According to GLLB-SC, Y4As3F3 (P2/m, no. 10) has a theoretical minimum direct band gap of 0.918 eV. According to GGA-PBE, cubic HfO2 (Fm-3m) has a theoretical minimum direct band gap of 4.028 eV. Experiment gives HfO2 (phase not stated) a smallest direct gap of 5.9 eV. According to GFN1-xTB (tight binding), B5P3As2 (R3m, no. 160) (+3% biaxial strain in the (0001) plane, other dimensions held) has a theoretical minimum direct band gap of 2.066 eV. According to HSE, RuTeSe (Pmn21, no. 31) has a theoretical minimum direct band gap of 1.840 eV. According to WC, ordered Ga0.5Al0.5N (P3m1, no. 156) has a theoretical minimum direct band gap of 2.798 eV. According to WC, WMoS4 (P-6m2) (+3% biaxial strain in the (0001) plane) has a theoretical minimum direct band gap of 1.237 eV. When unstrained WMoS4 (alloy, P63/mmc) is measured, the smallest direct gap is 1.92 eV (80 K, reflectance). According to GGA-PBEsol, ordered Ge0.3Si0.7 (R3m, no. 160) (+1% biaxial strain in the (0001) plane) has a theoretical minimum direct band gap of 0.792 eV. According to GW (G0W0 from PBE), Y2ScIn3N6 (C2) has a theoretical minimum direct band gap of 1.829 eV. According to r²SCAN, Li2CuCl3 (P-3m1) has a theoretical minimum direct band gap of 3.192 eV. According to GGA-PBEsol, Al2CO (P-6m2) has a theoretical minimum direct band gap of 1.788 eV. According to HSE06@PBE, ordered In0.75Al0.25N (C2/m, no. 12) (+2% uniaxial strain along [001], other dimensions held) has a theoretical minimum direct band gap of 2.176 eV. At the r2SCAN+rVV10 level, TiMoSTe3 (P3m1, no. 156) (remark: doubtful: the gap is so narrow that the bands may be crossed or inverted) shows a theoretical minimum direct band gap of 0.315 eV. At the GW (G0W0 from PBEsol) level, ordered Sn0.5Ge0.5O (P4mm, no. 99) shows a theoretical minimum direct band gap of 2.707 eV. According to RPBE, lonsdaleite (C) (P63/mmc) has a theoretical minimum direct band gap of 4.950 eV. In the lab, C (diamond) shows a smallest direct gap of 7.3 eV (E0' transition). At the r²SCAN level, AgYO2 (P63/mmc) shows a theoretical minimum direct band gap of 3.282 eV. According to PBE0, InAlAsSb (R3m) (-3.6% biaxial strain in the (0001) plane, other dimensions held) has a theoretical minimum direct band gap of 1.388 eV. At the DFT-LDA level, Sn3S4Se2 (P-3m1, no. 164) (-1.5% biaxial strain in the (0001) plane) shows a theoretical minimum direct band gap of 0.979 eV. According to PBE+D3(BJ), ordered Bi2Se1.5Te1.5 (Pm, no. 6) (+1.5% biaxial strain in the (001) plane, other dimensions held) has a theoretical minimum direct band gap of 0.734 eV. According to HSE06@PBE, Sr2SeCl2 (Ibam, no. 72) has a theoretical minimum direct band gap of 3.732 eV. At the HSE06@PBE level, wurtzite ZnSe (P63mc, no. 186) shows a theoretical minimum direct band gap of 2.146 eV. In the lab, it shows a band gap of 2.87 eV (single crystal, 15 K, optical transmission). According to HSE06@PBE, MgSiN2 (R3m, no. 160) (+3% biaxial strain in the (0001) plane, other dimensions held) has a theoretical minimum direct band gap of 2.427 eV. In experiments on MgSiN2 (Pna21), the smallest direct gap is 6.35 eV (film, optical transmittance). At the GGA-PBEsol level, Mg2ZnO3 (C2/m) (-1% biaxial strain in the (001) plane) shows a theoretical minimum direct band gap of 3.509 eV. According to GGA-PBEsol, KAgTa2O6 (R32) has a theoretical minimum direct band gap of 2.088 eV. At the DFT-LDA level, MgGe2O3 (P4mm) shows a theoretical minimum direct band gap of 1.393 eV.